Calculations on Pd5Se4 (space group P21/c) with r²SCAN, from the optical spectrum yield an intraband plasma frequency of 2.78 eV. With r²SCAN+rVV10, we obtain for TlHgAc (space group P63/mmc) a G-modulus of 11 GPa and a modulus of elasticity in tension of 32 GPa. Calculations on GaCdAsS (space group R3m) with HSE06+D3 yield a calculated Eg (direct) of 1.60 eV, a ρ of 5.19 g/cm3 and an energy above the convex hull of competing phases of 12 meV per atom. Calculations on Fe5O7 (space group Cm) with r²SCAN+U yield a maximum local magnetic moment of 3.92 μ_B, a volume magnetization μ0M of 0.40 T and a magnetic energy difference ΔE = E_other − EFM (lowest-energy other order) of -116 meV per magnetic atom. With HSE, we obtain for BiCo2O6 (space group P-31m) an E_f of -0.9 eV atom⁻¹. Calculations on ZnPtO3 (space group R3c) (temperature: 300) with HSE yield a lattice part of the thermal conductivity parallel to c at 300 K (Boltzmann transport theory, HSE06 hybrid DFT) of 18.56 W m⁻¹ K⁻¹. With r²SCAN, we obtain for SnMgSc (space group I4/mmm) a root mean square Fermi velocity of 4.78 10⁵ m/s. Calculations on YLa3O (space group Pm-3m) with r²SCAN yield a r2SCAN Fermi-surface spread of the superconducting gap Δk, including any spin-orbit correction of 50 %, a defect-free London length λL calculated with r2SCAN, including the spin-orbit correction if any of 61 nm, a coherence length ξ of the defect-free superconductor from r2SCAN, with any correction for spin-orbit interaction of 390 nm, a λ⟨ω²⟩ (r2SCAN, with any SOC correction) of 82 meV² and an ωln of 9.9 meV. With Meep, on r²SCAN, we obtain for FeMgLa2O6 (space group C2/m) (gap: own, wavelength: 193, period: 100, width: 30, height: 150) a wire grid polarizer contrast ratio at 193 nm of 32.0 dB and a wire-grid transmittance T at λ = 193 nm of 30 %. With Boltzmann equation in r²SCAN, we obtain for Hf3ZrO8 (space group I-42m) a wave-like tunneling fraction of the lattice thermal conductivity at 300 K from the Boltzmann transport equation with r2SCAN of 25.79 %, a κL anisotropy (max/min) at 300 K from the r²SCAN phonon BTE of 1.12, a minimum over directions of the lattice thermal conductivity κl at 300 K from r2SCAN Boltzmann transport of 2.92 W m⁻¹ K⁻¹, a ⟨Γ/ω⟩ (phonon BTE, r2SCAN, 300 K) of 7.29 %, a r2SCAN BTE lattice thermal conductivity at 300 K, averaged over x, y and z of 3.15 W m⁻¹ K⁻¹ and a r²SCAN κl,avg at T = 300 K and grain size d = 20 nm of 2.82 W m⁻¹ K⁻¹. Calculations on In3BiS4 (space group Cc) with HSE06+D3 yield a magnetic moment per atom of 0.0 Bohr magnetons per atom. With r²SCAN, we obtain for barium antimonate (BaSb2O6) (space group Cmcm) a ρ of 6.55 g/cm3, an energy above the convex hull of competing phases of 42 meV per atom and a cohesive energy of 4.72 eV atom⁻¹. In the lab, V (Im-3m) shows a bulk modulus of 158 GPa. With r²SCAN+rVV10, we obtain for V (space group Im-3m) a B0 of 198 GPa. Calculations on rock-salt barium telluride with r²SCAN+rVV10 yield a lattice contribution to the thermal conductivity along a at 300 K (Boltzmann transport, r2SCAN functional) of 9.78 W m⁻¹ K⁻¹, a b-axis lattice thermal conductivity at 300 K from the Boltzmann transport equation with r2SCAN of 9.78 W m⁻¹ K⁻¹, a κph ∥ c (300 K, BTE, r2SCAN) of 9.78 W m⁻¹ K⁻¹, a cutoff MFP giving half of the total lattice thermal conductivity at 300 K by the BTE with the r2SCAN meta-GGA of 39.2 nm, a direction-averaged phonon thermal conductivity of the isotopically pure crystal at 300 K from the Boltzmann transport equation with r2SCAN of 10.06 W m⁻¹ K⁻¹ and a four-phonon contribution to the total scattering rate of heat-carrying phonons at 300 K (BTE, r2SCAN) of 20.3 %. Calculations on TiMoAs2 (space group Pmc21) with r²SCAN yield a magnetic moment per atom of 0.0 Bohr magnetons per atom. With r²SCAN, we obtain for TaLa4N5 (space group I4) a B0 of 123 GPa. When SnO2 (P42/mnm) is measured, the thermal conductivity is 55 W/(m K) (rutile, in the basal plane) and the thermal conductivity is 98 W/(m K) (along c, 300 K). With r²SCAN, we obtain for rutile stannic oxide a lattice contribution to the thermal conductivity along a at 300 K (Boltzmann transport, r2SCAN functional) of 39.24 W m⁻¹ K⁻¹, a b-axis lattice thermal conductivity at 300 K from the Boltzmann transport equation with r2SCAN of 39.24 W m⁻¹ K⁻¹, a κph ∥ c (300 K, BTE, r2SCAN) of 59.88 W m⁻¹ K⁻¹, a cutoff MFP giving half of the total lattice thermal conductivity at 300 K by the BTE with the r2SCAN meta-GGA of 79.9 nm, a direction-averaged phonon thermal conductivity of the isotopically pure crystal at 300 K from the Boltzmann transport equation with r2SCAN of 48.75 W m⁻¹ K⁻¹ and a four-phonon contribution to the total scattering rate of heat-carrying phonons at 300 K (BTE, r2SCAN) of 3.8 %. With r²SCAN, we obtain for Ga3Co2Y (space group P6/mmm) an average volume per atom of 15 A^3/atom. With r²SCAN, we obtain for FeSc6Te2 (space group P-62m) (spin-paired calculation) a ρ of 4.95 g/cm3, a cohesive energy of 4.32 eV atom⁻¹ and a density of states at the Fermi level of 0.97 per eV per atom. With r²SCAN+rVV10, we obtain for AlNdSrO4(0 0 1) surface (space group I4mm) (remark: may be polar) a surface formation energy of 1.4 J/m^2. With r²SCAN, with independent particles, we obtain for CoFeHo (space group Imma) a k_film(365 nm) of 2.93 and an index of refraction of the film at 365 nm of 2.35. With r²SCAN+U, we obtain for V2MnK2O7 (space group P-421m) a magnetic moment per atom of 0.0 Bohr magnetons per atom. Calculations on LiKSi2O5 (space group P21) with r²SCAN yield a G-modulus of 36 GPa and a modulus of elasticity in tension of 85 GPa. With HSE, we obtain for Ta3AgO8 (space group Ibam) a calculated Eg (direct) of 3.80 eV, a calculated band gap in the presence of spin-orbit coupling of 3.75 eV, a ρ of 9.74 g/cm3 and an energy above the convex hull of competing phases of 21 meV per atom. Calculations on ZrHfSb (space group Pnma) with r²SCAN yield an average volume per atom of 22 A^3/atom. Experiment gives Y2SiO5 (C2/c) a bulk modulus of 108 GPa (X2, ceramic). With r²SCAN+rVV10, we obtain for X2-yttrium monosilicate (space group C2/c) a B0 of 93 GPa. With r²SCAN, we obtain for MnRu3 (space group P63/mmc) a ρ of 11.04 g/cm3, an energy above the convex hull of competing phases of 34 meV per atom, a cohesive energy of 5.55 eV atom⁻¹ and a density of states at the Fermi level of 0.70 per eV per atom. Calculations on GaV3N (space group Cmcm) with GGA-PBEsol yield an E_f of -0.8 eV atom⁻¹. With r²SCAN, we obtain for TaCu2RbTe4 (space group Ama2) a high-frequency dielectric constant ε∞ (r2SCAN) of 6.49. With r²SCAN, we obtain for K2Te3O7(1 -1 0) surface (space group P-1) a surface formation energy of 0.3 J/m^2. As measured, FeTiO3 (ilmenite, R-3) has a Néel temperature of 57 K (natural ilmenite, lunar and terrestrial samples, Mössbauer spectroscopy). Calculations on ferrous titanate (FeTiO3) (space group P-1) (transition: Néel) with HSE06 fit to orders, Monte Carlo yield a Néel temperature from HSE06 energy mapping of 38 K. Calculations on Ba6HfO8 (space group Fm-3m) with HSE yield a calculated Eg (direct) of 3.81 eV and a calculated band gap in the presence of spin-orbit coupling of 3.74 eV.